Calculated properties

## 6H-SiC in P6₃mc, starting from P63mc structure 2
HSE06+D3(BJ) results
remark: doubtful: the step to a band edge, which was taken from another method's bands, may not hold here
calculated energy gap: 2.97 eV
measured: band gap = 2.9 eV (6H)

## VGe3 in Pm-3n, +1.6% uniaxial strain along [111]
SCAN results
calculated energy gap: 0.00 eV

## hexagonal Hf₅ZrN₆ in P6̄m2, -1% equibiaxial strain in (0001)
r2SCAN results
calculated energy gap: 0.00 eV

## HfGeSi2O8 in Pmmm
r2SCAN results
calculated energy gap: 2.40 eV

## orthorhombic GaAl₂P₂N in Imm2
HSE06@PBE results
calculated energy gap: 1.64 eV

## hexagonal AgIn in P6̄m2, +3% equibiaxial strain in (0001)
r²SCAN+rVV10 results
calculated energy gap: 0.00 eV

## HgGeTe₂, freestanding sheet
PBEsol results
calculated energy gap: 0.00 eV

## triclinic BaCdAs₂O₇ in P1̄, +3% equibiaxial strain in (001)
HSE06@PBE results
calculated energy gap: 4.26 eV

## orthorhombic Pb₂ZrTiO₆ in Amm2
PBEsol results
calculated energy gap: 2.20 eV

## orthorhombic AgAuSn₈ in C222, in the NiAuSn₈ lattice
PBEsol results
calculated energy gap: 0.00 eV

## trigonal Cd₂HgZnS₄ in P3m1, -1% axial strain in the [112̄0] direction
PBE+D3 results
calculated energy gap: 0.70 eV

## orthorhombic Au₃Ag₃Sn₂ in Pmm2
WC results
calculated energy gap: 0.00 eV

## orthorhombic CuSbS₂ in Pnma
HSE06 results
calculated energy gap: 1.51 eV
measured: optical gap = 1.4 eV (taken as an indirect edge, at an unstated temperature, by diffuse reflectance, on a powder)

## monoclinic Ti₂SnMoS₈ in C2/m, sheared by +1.8% between the [010] and [100] axes
PBEsol results
calculated energy gap: 0.00 eV

## tetragonal Ba₂HfTaO₆ in P4/mmm, -2.4% axial strain in the [001] direction
r2SCAN results
calculated energy gap: 0.00 eV

## cubic SrZrO₃
HSE06@PBE results
calculated energy gap: 5.18 eV

## monoclinic Sc₂InN₃ in C2/m, sheared by +4.5% between the [001] and [010] axes
PBEsol results
calculated energy gap: 0.97 eV

## cubic KSbP₂ in Fd3̄m
PBE results
calculated energy gap: 0.00 eV

## orthorhombic PbCd₂Se₃ in Imm2
HSE06 results
calculated energy gap: 2.26 eV

## dhcp Pd, +3% equibiaxial strain in (0001)
WC results
calculated energy gap: 0.00 eV
measured: unstrained Pd (Fm-3m): band gap = 0 eV (a metal, no gap)

## Ge13Si in R3m, +3% biaxial strain in the (10-10) plane
PBEsol results
calculated energy gap: 0.00 eV

## rutile TiO2 in P42/mnm, -1% biaxial strain in the (001) plane
GW (G₀W₀@PBEsol) results
calculated energy gap: 3.21 eV
measured: unstrained TiO2 (rutile, P42/mnm): band gap = 3.0 eV

## hexagonal MoSSe in P6₃mc
GW (G₀W₀@PBE) results
remark: doubtful: the k-points may have missed a band edge, or a crossing of bands
calculated energy gap: 1.11 eV
measured: MoSSe (P3m1): optical gap = 1.78 eV (film, 1 layer, 0 K, photoluminescence of the neutral exciton)

## cubic KTaO₃ in Pm3̄m, -3% equibiaxial strain in (001)
GW (G₀W₀@PBE) results
calculated energy gap: 3.55 eV
measured: unstrained KTaO3 (perovskite, Pm-3m): band gap = 3.5 eV

## SnSiGe2 in P3m1
HSE06 results
calculated energy gap: 0.00 eV

## monoclinic HfSi₅N₈ in Pm
r2SCAN results
calculated energy gap: 3.42 eV

## monoclinic NbS₂Cl₂ in C2/m
r²SCAN+D3(BJ) results
calculated energy gap: 1.67 eV
measured: band gap = 1.89 eV (single crystal, 298 K, indirect, optical absorption)

## orthorhombic In₄AlP₅ in Imm2, 4 GPa
AM05 results
calculated energy gap: 1.16 eV
measured: Al0.2In0.8P (P63mc): band gap = 1.8 eV (nanostructure, 300 K, broad cathodoluminescence peak assigned to the shell)

## monoclinic Sn₂HfGeN₄ in Cm, +2.25% uniaxial deformation along [100], cell otherwise fixed
PBE results
calculated energy gap: 1.38 eV

## hexagonal BAs in P6₃mc, in the BP lattice
HSE06@PBE results
calculated energy gap: 1.19 eV
measured: unstrained BAs (cubic (zinc blende), F-43m): band gap = 1.82 eV (single crystal, 300 K, UV-visible absorption)

## PbB2GeO6 in R-3, -3% biaxial strain in the (0001) plane
HSE06@PBE results
calculated energy gap: 5.36 eV

## Zr₂P₂ClBr, freestanding sheet, +2% in-plane biaxial strain
HSE06 results
remark: doubtful: the step to a band edge, which was taken from another method's bands, may not hold here
calculated energy gap: 1.01 eV